We ran HSE06 on the (010) surface of Ge1 In1 Te3 (P2_1/m, monoclinic) (6.4 Å film) and found that its theoretical band gap is 0.00 eV.
When a (0001) slab of Ni1 Se1 (about 8 Å thick) is calculated with LDA, the theoretical band gap is 0.00 eV.
We ran HSE06 on the (010) surface of Pd2 Si1 Yb1 (Pnma, orthorhombic) (6.9 Å film) and found that its theoretical band gap is 0.00 eV.
When the (110) surface of V5W4Cr (P4/mmm) (4.3 Å film) is calculated with HSE06, the theoretical band gap is 0.00 eV.
When Ir1 P4 Rh1 (Pc, monoclinic) is calculated with HSE06, the theoretical band gap is 1.09 eV.
We ran HSE06 on the (110) surface of In1 Nb1 Zr2 (P4/mmm, tetragonal) (7.5 Å film) and found that its theoretical band gap is 0.00 eV.
When Ag4 Cu1 La5 (P4/mmm, tetragonal) is calculated with HSE06, the theoretical band gap is 0.00 eV.
We ran rSCAN on rutile VO2 (P4_2/mnm, tetragonal) and found that its theoretical band gap is 0.00 eV. Measurements on VO2 (phase not stated) find a band gap of 0.67 eV (semiconducting state, below transition).
When the (100) surface of Co1 Ni2 Zn1 (I4/mmm, tetragonal) (5.3 Å film) is calculated with HSE06, the theoretical band gap is 0.00 eV.
When the (100) surface of Ir2 Ni8 Zn1 (C2/m, monoclinic) (12.2 Å film) is calculated with PBEsol+DMFT, the theoretical band gap is 0.00 eV.
When the (001) surface of Fe1 Sc4 Te1 (C2/c, monoclinic) (7.6 Å film) is calculated with PBEsol, the theoretical band gap is 0.00 eV.
When an ultrathin sheet of Cl1 Rh1 Te1 (C2/m, monoclinic) (1 layer) is calculated with HSE06+D3(BJ), the theoretical band gap is 2.29 eV. When bulk Cl1 Rh1 Te1 (C2/m) is measured, the band gap is 0.7 eV (295 K, transmission EELS excitation onset).
When the (100) surface of Ba2CuGe2O7 (P-421m) (12.7 Å film) is calculated with HISS, the theoretical band gap is 3.28 eV.
When ordered KNaSe0.5Te0.5 (P4mm, tetragonal) is calculated with DD-r2SCANH, the theoretical band gap is 3.72 eV.
We ran HSE06 on N2 O1 Zr2 (I4/mmm, tetragonal) and found that its theoretical band gap is 2.70 eV.
When the (100) surface of ordered In0.5Al0.5As0.5Sb0.5 (Pmn2_1, orthorhombic) (15.1 Å film) is calculated with HSE06, the theoretical band gap is 1.57 eV.
We ran HSE12 on Al3 Ir2 Mn1 (P4/mmm, tetragonal) and found that its theoretical band gap is 0.00 eV.
We ran PBEsol on ordered Zn0.375Hg0.625Se0.5Te0.5 (P1, triclinic) and found that its theoretical band gap is 0.00 eV.
We ran HISS on the (11-20) surface of ordered LiNbSe1.5S0.5 (P3m1, trigonal) (6.9 Å film) and found that its theoretical band gap is 0.18 eV.
We ran WC on the (100) surface of Mo1 Nb2 (I4/mmm, tetragonal) (8.0 Å film) and found that its theoretical band gap is 0.00 eV.
We ran HISS on Br2 Cs1 F1 (P4/mmm, tetragonal) and found that its theoretical band gap is 3.95 eV.
When a (110) film of Cd2ZnSe3 (about 8 Å thick ({21-30} on the underlying hexagonal axes), with S for the outermost Se) is calculated with LDA, the theoretical band gap is 1.65 eV.
When the (10-11) surface of geikielite (MgTiO3) (4.2 Å film) is calculated with PBEsol, the theoretical band gap is 3.43 eV. In experiments on bulk MgTiO3 (geikielite, R-3), the band gap is 3.7 eV.
We ran HSEsol on an ultrathin sheet of ordered ZrS1.5Se0.5 (Pmn2_1, orthorhombic) (1 layer) and found that its theoretical band gap is 1.53 eV.